Simulation summary

crystal  symmetry  system  functional  formation energy per atom [eV per atom]  measured
CsVWO6  Imma  -  r2SCAN meta-GGA  -2.43  -
lithium osmium oxide (Li₄OsO₆)  C2/m  -  DFT (PBE)  -1.58  -
Sc-Hf-Fe-Ga compound ScHfFe₃Ga  P3̄m1  -  r2SCAN meta-GGA  -0.33  -
LiW₂CN₂  P6₃/mmc  -  DFT (PBE)  -0.44  -
LiCuSi  P63/mmc  -  r2SCAN meta-GGA  -0.15  -
PdCl₂ (palladium(II) chloride)  I4/m  -  DFT (PBE)  -0.54  PdCl2 (phase not stated): formation enthalpy -198.7 kJ/mol (298 K)
CuHg2GaTe4  I-42m  -  r2SCAN meta-GGA  -0.26  -
Sr-Y-Cu compound Sr₆YCu₃  P3̄m1  -  r2SCAN meta-GGA  -0.10  -
Li2TiO3  Fddd  -  r2SCAN meta-GGA  -2.87  Li2TiO3 (C2/c): formation enthalpy -1670.7 kJ/mol (298.15 K)
CaBrCl (calcium bromide chloride)  Cmmm  -  DFT (PBE)  -2.25  -
NaCl-type dysprosium monoselenide  -  -  DFT (PBE)  -1.75  -
Cs₃Bi (cesium bismuthide)  Fm3̄m  -  r²SCAN+rVV10  -0.54  -
sodium calcium chloride (Na₂CaCl₄)  P4₁22  no spin  r²SCAN+rVV10  -2.40  -
PbO₂ (lead dioxide)  P4₂/nmc  -  DFT (PBE)  -0.74  PbO2 (tetragonal, P42/mnm): formation enthalpy -0.9556 eV/atom (293 K)
rhombohedral lanthanum chromite  -  -  r2SCAN meta-GGA  -3.19  LaCrO3 (Pnma): formation enthalpy -1536 kJ/mol (298.15 K, from solid-state cell emf measured at 875-1175 K)
CsCl-type AuCd  -  -  r2SCAN meta-GGA  -0.21  formation enthalpy -37.8 kJ/mol
Mn₃O₄ (manganese(II,III) oxide)  Cmcm  -  r2SCAN meta-GGA  -1.99  Mn3O4 (I41/amd): formation enthalpy -1387.8 kJ/mol, or -2.0548 eV/atom (298 K)
NaZrSiN3  Cmcm  -  DFT (PBE)  -0.88  -
nickel manganese chloride (NiMn₂Cl₆)  C2/m  -  DFT (PBE)  -0.94  -
LaTaO₄ (lanthanum tantalate)  C2/c  -  HSE06 hybrid DFT  -3.36  -
calcium bismuth iridium oxide (Ca₂BiIrO₆)  R3̄  -  r2SCAN meta-GGA  -1.89  -
Zr3Si6C6N4  P-3m1  -  DFT (PBE)  -0.67  -
Cs₄As₂O₇  Cm  -  DFT (PBE)  -1.60  -
chromium iridium silicide (CrIrSi)  Pnma  -  r2SCAN meta-GGA  -0.64  -